{"formula": "AgMg2GaSe4", "sg": "I-42m", "xc": "DFT-PBEsol", "εs": 9.0}
{"formula": "SbScF6", "sg": "R-3", "xc": "DFT-PBEsol", "εs": 14.8}
{"formula": "CsH2KS2", "sg": "Pm", "xc": "DFT-PBEsol", "εs": 9.4}
{"formula": "MgS3Sr2", "sg": "P-3m1", "xc": "DFT-PBEsol", "εs": 13.3}
{"formula": "InN4Sc2Y", "sg": "C2/m", "xc": "DFT-PBEsol", "remark": "doubtful", "εs": 49.0}
{"formula": "HfO6Sr2Zr", "sg": "I4/m", "xc": "DFT-r2SCAN", "remark": "doubtful: two programs disagree under PBEsol", "εs": 38.7}
{"formula": "Rb2SF4Br2", "sg": "I4/mmm", "case": "on the lattice of Rb2SeF4Br2", "xc": "DFT-PBEsol", "εs": 13.9}
{"formula": "Ag4S5Se3Si2Zn2", "sg": "P1", "xc": "DFT-PBEsol", "εs": 10.0}
{"formula": "AsMgPSi", "sg": "I212121", "xc": "DFT-r2SCAN", "εs": 10.5}
{"formula": "ordered BeS0.8Te0.2", "sg": "I-4m2", "xc": "DFT-r2SCAN", "εs": 7.6}
{"formula": "Ga2InLuN4", "sg": "I-4", "xc": "r2SCAN+D3(BJ)-ATM", "εs": 10.9}
{"formula": "scheelite-type O4VY", "case": "(100) plane strained biaxially by -3%", "xc": "DFT-r2SCAN", "εs": 15.6, "lab value": "unstrained O4VY (I41/amd): static permittivity 9.9 (polycrystal, microwave dielectric measurement)"}